Simulation summary

Calculations on monoclinic Y<sub>2</sub>Mo<sub>4</sub>O<sub>15</sub> (space group P2<sub>1</sub>/c, no. 14) with r2SCAN yield a length of lattice vector a of 6.817 angstrom, a length of lattice vector b of 9.608 angstrom, a length of lattice vector c of 10.579 angstrom and a lattice parameter β of 105.32 deg. When it is measured, a = 6.811, b = 9.583, c = 10.512 Å (monoclinic, single crystal, 293 K, single-crystal X-ray diffraction, on the paper's own axes).

Calculations on monoclinic Mg<sub>7</sub>Si<sub>4</sub>O<sub>14</sub>(OH)<sub>2</sub> (space group C2, no. 5) with rVV10 yield a length of lattice vector a of 10.304 angstrom, a length of lattice vector b of 11.729 angstrom, a length of lattice vector c of 5.724 angstrom and a lattice parameter β of 126.45 deg.

Calculations on antifluorite sodium selenide (space group Fm-3m, no. 225) with r2SCAN+D4 yield an enthalpy of formation of -1.25 eV atom⁻¹. In the lab, it shows a formation enthalpy of -341.4 kJ/mol (298 K).

With B3LYP, we obtain for orthorhombic BaHo<sub>2</sub>ZnO<sub>5</sub> (space group Pnma, no. 62) a length of lattice vector a of 12.394 angstrom, a length of lattice vector b of 5.736 angstrom and a length of lattice vector c of 7.135 angstrom. Measurements on it find a = 12.348, b = 5.715, c = 7.074 Å (diffraction, on the paper's own axes).

With HSEsol, we obtain for jamesonite Pb<sub>4</sub>FeSb<sub>6</sub>S<sub>14</sub> a bulk modulus K of 35 GPa.

Calculations on B1 cerium monosulfide with vdW-DF-cx yield a shear modulus of a randomly oriented polycrystal of 55.5 GPa, a Young's modulus of a randomly oriented polycrystal of 140 GPa, an isotropic Poisson's ratio of 0.261, a C11 of 270 GPa, a C12 of 11.7 GPa and a C13 of 11.7 GPa.

Calculations on zircon-type LuVO4 (space group I41/amd) with PET-MAD, harmonic, on a structure that the potential relaxed and DFT didn't (remark: without LO-TO splitting) yield a highest optical phonon frequency at Γ of 886 cm⁻¹. Measurements on it find a highest zone-centre phonon of 899 cm⁻¹ (Raman).

With LDA, we obtain for gallium nitride (remark: of the electrons alone, at long wavelengths) a refractive index of 2.38 and a double refraction of 0.0362. Measurements on it find a refractive index of 2.4 (wurtzite, at 555 nm, 300 K).

With r2SCAN+D4, we obtain for orthorhombic iridium disulfide (space group Pnma, no. 62) a length of lattice vector a of 19.862 angstrom, a length of lattice vector b of 3.570 angstrom and a length of lattice vector c of 5.633 angstrom. In the lab, it shows a = 19.791, b = 3.567, c = 5.624 Å (diffraction, on the paper's own axes).

Calculations on orthorhombic Bi<sub>2</sub>I<sub>4</sub>O<sub>13</sub> (space group P2<sub>1</sub>2<sub>1</sub>2<sub>1</sub>, no. 19) with PBEsol yield an enthalpy of formation of -0.68 eV atom⁻¹.

Calculations on cubic zirconium tungstate (space group P2<sub>1</sub>3, no. 198) with SCAN yield a shear modulus of a randomly oriented polycrystal of 31.9 GPa, a Young's modulus of a randomly oriented polycrystal of 86.5 GPa, an isotropic Poisson's ratio of 0.356, a C11 of 152 GPa, a C12 of 74.0 GPa and a C13 of 74.0 GPa. In experiments on ZrW2O8 (P213), the C11 is 127.6 GPa (alpha, cubic, single crystal, 300 K, pulse-echo ultrasound) and the C12 is 75.5 GPa (0 K, resonant ultrasound).

Calculations on monoclinic BaCuB<sub>2</sub>O<sub>5</sub> (space group C2, no. 5) with r2SCANh yield a V/N of 13.1 Å³/atom. In the lab, it shows a volume of 13.04 Å³/atom (diffraction).